Calculated properties

Task: estimate the r²SCAN result for cubic Nb3Mo [Fm-3m].
Answer: shear modulus 28.2 GPa, Young's modulus 80.7 GPa, Poisson ratio 0.43, density 9.00 g/cm³, hydrostatic bulk modulus 197 GPa and universal anisotropy index 4.3
In the lab, Nb0.75Mo0.25 (alloy, Im-3m) shows a bulk modulus of 188.8 GPa (298 K, ultrasonic pulse superposition).

Q: What does r2SCAN+U+rVV10 give for monoclinic VO2Te [C2/m]?
A: The shear modulus is 26.3 GPa, the Young's modulus is 69.0 GPa, the Poisson ratio is 0.31, the density is 5.45 g/cm³, the hydrostatic bulk modulus is 33.5 GPa and the universal anisotropy index is 43.

Task: estimate the r²SCAN result for β-beryllium chloride.
Answer: shear modulus 8.9 GPa, Young's modulus 20.6 GPa, Poisson ratio 0.16, density 2.00 g/cm³, hydrostatic bulk modulus 9.3 GPa and universal anisotropy index 0.87
When BeCl2 (orthorhombic, Ibam) is measured, the density is 1.9 g/cm³ (298 K).

Q: What does r²SCAN give for tetragonal Nb3PdCu [I4mm]?
A: The shear modulus is 65.5 GPa, the Young's modulus is 176 GPa, the Poisson ratio is 0.34, the density is 9.20 g/cm³, the hydrostatic bulk modulus is 183 GPa and the universal anisotropy index is 0.16.

Task: estimate the r2SCAN+rVV10 result for triclinic C13H12Cl2N4OPb [P-1].
Answer: shear modulus 7.7 GPa, Young's modulus 20.4 GPa, Poisson ratio 0.33, density 2.41 g/cm³, hydrostatic bulk modulus 16.5 GPa and universal anisotropy index 5.3

Task: estimate the r²SCAN result for ErRe2 [P63/mmc].
Answer: shear modulus 60.2 GPa, Young's modulus 166 GPa, Poisson ratio 0.38, density 16.4 g/cm³, hydrostatic bulk modulus 222 GPa and universal anisotropy index 0.39

Q: What does r2SCAN+rVV10 give for monoclinic Pb2PdCl6 [P2_1/c]?
A: The shear modulus is 12.4 GPa, the Young's modulus is 32.8 GPa, the Poisson ratio is 0.33, the density is 5.39 g/cm³, the hydrostatic bulk modulus is 30.6 GPa and the universal anisotropy index is 1.5.

Q: What does r²SCAN give for orthorhombic La2PtO4 [Cmce]?
A: The shear modulus is 30.5 GPa, the Young's modulus is 85.3 GPa, the Poisson ratio is 0.40, the density is 8.35 g/cm³, the hydrostatic bulk modulus is 137 GPa and the universal anisotropy index is 14.

Q: What does r²SCAN give for Ti4FeCo [Cmmm]?
A: The shear modulus is 72.0 GPa, the Young's modulus is 183 GPa, the Poisson ratio is 0.27, the density is 5.87 g/cm³, the hydrostatic bulk modulus is 134 GPa and the universal anisotropy index is 0.17.

Q: What does r²SCAN give for tetragonal LaRuAsN [P4/nmm]?
A: The shear modulus is 79.0 GPa, the Young's modulus is 203 GPa, the Poisson ratio is 0.28, the density is 7.89 g/cm³, the hydrostatic bulk modulus is 153 GPa and the universal anisotropy index is 0.09.

Q: What does r²SCAN give for tetragonal ThRu2Si2 [I4/mmm]?
A: The shear modulus is 96.8 GPa, the Young's modulus is 245 GPa, the Poisson ratio is 0.27, the density is 9.44 g/cm³, the hydrostatic bulk modulus is 173 GPa and the universal anisotropy index is 0.25.

Q: What does r2SCAN+rVV10 give for orthorhombic Ba4Ir [Cmmm]?
A: The shear modulus is 4.9 GPa, the Young's modulus is 12.8 GPa, the Poisson ratio is 0.31, the density is 4.80 g/cm³, the hydrostatic bulk modulus is 10.5 GPa and the universal anisotropy index is 5.5.